- WMo in C2/m, manganese at the tungsten position (Mn_{W}) (next to 4 Mo and 4 W), on 1 of 12 sublattice sites: PBEsol density of states within about 0.4 eV of the Fermi level 0.625 states/eV per atom, spin polarisation near the Fermi level 10.44 %, net spin moment of the cell 1.99 μB, largest spin moment on one atom 2.001 μB
- alpha-GeSe, 2D sheet, 2-layer: PBE ionization energy 4.50 eV; vs experiment: GeSe (orthorhombic (GeS-type, Pnma)): ionisation energy 5.47 eV (photoemission)
- MgCdZn2S4 in P3m1: PET-MAD-S 1.6 (machine-learned potential) elastic constant C44 19.11 GPa
- Ti4CN in I-4m2, (100) surface, 4.2 Å film: PET-MAD-S 1.6 (machine-learned potential) surface energy 2.16 J/m2
- YNbO4 in P2/c, (001) facet, film thickness 5.3 Å: PBEsol electron affinity 3.17 eV
- MnP-type PtSi, (001) facet, film thickness 5.9 Å: BLYP work function 4.34 eV; vs experiment: PtSi (Pnma): work function 5.4 eV (300 K)
- TaSiC2 in R3m: PBE (remark: doubtful: it includes the strain energy of another functional's geometry) formation energy 0.06 eV/atom
- CdHg2Te3 in Cm: PBEsol lattice constant a 7.964 Å, lattice constant b 13.84 Å, lattice constant c 4.606 Å